HSE gives Pt2CuAu (I4/mmm) (on the lattice of Pt2CuZn) a density of electronic states g(E) within roughly 0.2 eV on either side of the Fermi level of 0.603 states/eV per atom and an average Fermi velocity of 4.852 10⁵ m/s.
rSCAN predicts that SnGeO3 (R3m) (remark: doubtful: it includes the strain energy of another functional's geometry) has an E_f of -1.44 eV/atom.
r2SCAN+rVV10 gives BaAl2 (Fd-3m) a density of electronic states g(E) within roughly 0.2 eV on either side of the Fermi level of 0.513 states/eV per atom.
MEAM (force field) gives B19 VPt (+4.5% strain applied along the [001] axis) (remark: without LO-TO splitting) a highest phonon wavenumber at q = 0 (without LO–TO splitting) of 277 1/cm.
GGA-PBEsol predicts that Nb2WTiC4 (Cm) (remark: doubtful) has an intrinsic resistivity at 300 K of 191.7 micro-ohm cm.
r²SCAN gives Sr2PtZnN (P4/mmm) a length of lattice vector a of 5.415 Å, a lattice constant c of 3.850 Å, a theoretical density of 6.614 g/cm^3, a mean nearest-neighbour (NN) spacing of 2.518 Å and an average bond length from Pt to its 2 closest atoms of 1.925 Å.
rev-vdW-DF2 gives 3R-tantalum(IV) selenide (applied [1-100]–[11-20] shear of +4.5%) (remark: without LO-TO splitting) a highest phonon wavenumber at q = 0 (without LO–TO splitting) of 246 1/cm.
In the lab, InN (F-43m) shows a highest zone-centre phonon of 457 cm⁻¹ (film, Raman scattering). LDA gives InN (indium(III) nitride) (-2.4% strain applied along the [11-20] axis) (remark: without LO-TO splitting) a highest phonon wavenumber at q = 0 (without LO–TO splitting) of 586 1/cm.